With r²SCAN+rVV10, we obtain for tetragonal La3MoAs5 (P42_12, no. 90) a formation enthalpy of -1.20 eV/atom.
Calculations on monoclinic RuIrSe4 (P2/m, no. 10) with r²SCAN+rVV10 yield a D_calc of 8.98 g/cm^3, an E_compound − E_competing phases of 76 meV atom⁻¹, a cohesion energy of 4.59 eV/atom and an electronic DOS g(EF) of 0.65 per eV per atom.
Calculations on tetragonal NiWO4 (I4_1md, no. 109) with r²SCAN+U yield an energy gain of the most stable altermagnetic configuration over the lowest non-altermagnetic one of -4.8 meV per magnetic atom.
With r2SCAN, we obtain for HfSi6 (Cmcm) a mean atomic volume of 19.2 Å3/atom.
Calculations on triclinic HgAs2S4 (P1, no. 1) with r2SCAN (remark: the crystal is unstable) yield an energy liberated on incorporation of O2 of 3.85 eV per molecule.
Calculations on tetragonal Ti3Mn4Ru2Ge3 (I4/mmm, no. 139) with r2SCAN yield a D_calc of 7.82 g/cm^3, an E_compound − E_competing phases of 152 meV atom⁻¹, a cohesion energy of 4.66 eV/atom and an electronic DOS g(EF) of 0.45 per eV per atom.
With G0W0 with the Bethe-Salpeter equation (from r²SCAN), we obtain for monoclinic Ba(BF4)F (P2_1, no. 4) a calculated optical bandgap at the G0W0/BSE level of 10.38 eV, an energy of the lowest-lying direct excitonic state at the G₀W₀+BSE level of 10.38 eV and a calculated exciton binding energy included in the optical gap of 1.84 eV.
With r2SCAN, we obtain for tetragonal Sr4C3 (P4/mmm, no. 123) a mean atomic volume of 32.0 Å3/atom.
With r2SCAN, we obtain for monoclinic SrMo5O8 (P2_1/c, no. 14) a mean atomic volume of 11.7 Å3/atom.
Calculations on M-YNbO4 with HSE06 yield a calculated band gap Eg of 5.24 eV. As measured, YNbO4 (C2/c) has a band gap of 4.1 eV.
With PBEsol, we obtain for Nb2V4InSn (P4/mmm) a rigidity modulus of 53 GPa and an elastic modulus of 142 GPa.
Calculations on orthorhombic Sr2NiGa5Si (Cmcm, no. 63) with r2SCAN yield a mean atomic volume of 20.1 Å3/atom.
Calculations on monoclinic CuSc2O4 (C2/c, no. 15) with r²SCAN+rVV10 yield a largest local moment of 0.62 Bohr magnetons, a saturation magnetic polarisation Js of 0.00 T and a ferromagnetic stabilization energy relative to the lowest competing magnetic order of -5 meV per magnetic atom.
With r²SCAN+rVV10, we obtain for monoclinic LaAgSb2O5 (P2_1/c, no. 14) a formation enthalpy of -1.95 eV/atom.
With r²SCAN+rVV10, we obtain for orthorhombic Rb3SbTe4 (Cmc2_1, no. 36) a total magnetic moment per atom of 0.00 Bohr magnetons per atom.
With r2SCAN, we obtain for orthorhombic Sc3Se4 (Cmmm, no. 65) a rigidity modulus of 46 GPa and an elastic modulus of 111 GPa.
Calculations on triclinic IrWSe5 (P-1, no. 2) with r²SCAN+rVV10 yield a D_calc of 8.55 g/cm^3, an E_compound − E_competing phases of 60 meV atom⁻¹, a cohesion energy of 4.61 eV/atom and an electronic DOS g(EF) of 0.19 per eV per atom.
With r2SCAN, we obtain for cubic La2MgIn (F-43m, no. 216) a D_calc of 5.54 g/cm^3, an E_compound − E_competing phases of 21 meV atom⁻¹, a cohesion energy of 3.40 eV/atom and an electronic DOS g(EF) of 1.02 per eV per atom.
With PBEsol+DMFT at 600 K, we obtain for tetragonal Ti4V4N7 (I4/mmm, no. 139) (double counting: following, bands: pbesol, kelvin: 600) a percentage of magnetic-ion-derived states at the poorer edge of the DMFT gap Eg, reported as 0 if Eg is zero or set by a wide band of 0.00 %.
With r2SCAN, we obtain for Hf2TaO4H4 (P21/m) a total magnetic moment per atom of 0.00 Bohr magnetons per atom.
Calculations on Ni2SnRuO6 (R3) with r²SCAN+U+rVV10 (remark: the magnetic order is undecided) yield a total magnetic moment per atom of 0.00 Bohr magnetons per atom.
Calculations on orthorhombic NbNiAs2 (Pnma, no. 62) (nonmagnetic calculation) with r²SCAN+rVV10 yield a mean atomic volume of 15.7 Å3/atom. Experimentally, NbNiAs2 (Pnma) has a volume of 15.42 Å³/atom (diffraction).
Calculations on monoclinic Na3Os5Pb2 (P2/m, no. 10) with r2SCAN yield a formation enthalpy of -0.03 eV/atom.
Calculations on the (-111) surface of Zr2TiO6 (P-1) with r2SCAN yield an ionisation energy of 7.46 eV.
With r2SCAN, we obtain for rhombohedral HfNbMnFe3 (R3m, no. 160) a D_calc of 9.59 g/cm^3, an E_compound − E_competing phases of 33 meV atom⁻¹, a cohesion energy of 5.13 eV/atom and an electronic DOS g(EF) of 0.55 per eV per atom.
Calculations on MoNiP (P-62m) with r2SCAN yield an average energy of the filled Ni d states of -2.90 eV.
With r2SCAN, we obtain for cubic MoCrGa8 (Pm-3m, no. 221) a calculated band gap Eg of 0.00 eV.
With r²SCAN+DMFT at 600 K with a fixed double counting, paramagnetic, we obtain for tetragonal Ni2Pd2Pt (I4/mmm, no. 139) (double counting: fixed, bands: r2scan, kelvin: 600) an Eg (DMFT, paramagnetic) of 0.0 eV, a largest dynamically screened local magnetic moment along a single axis in the paramagnetic phase (DMFT) of 0.41 Bohr magnetons and a maximum instantaneous local moment along a single axis (DMFT) of 1.06 Bohr magnetons.
With r²SCAN+U, we obtain for monoclinic LaCoInO5 (C2/c, no. 15) a largest local moment of 2.96 Bohr magnetons, a saturation magnetic polarisation Js of 0.00 T and a ferromagnetic stabilization energy relative to the lowest competing magnetic order of -24 meV per magnetic atom.
With r2SCAN, we obtain for hexagonal Mn3Fe3Si2P (P-62m, no. 189) a D_calc of 6.58 g/cm^3, an E_compound − E_competing phases of -16 meV atom⁻¹, a cohesion energy of 4.48 eV/atom and an electronic DOS g(EF) of 0.42 per eV per atom.
With r2SCAN, we obtain for Ta6ReAu (Pm-3) a mean atomic volume of 17.4 Å3/atom.
With r2SCAN, we obtain for triclinic Ca2TiReO6(110) surface (P-1, no. 2) a surface energy per unit area of 1.00 J/m^2.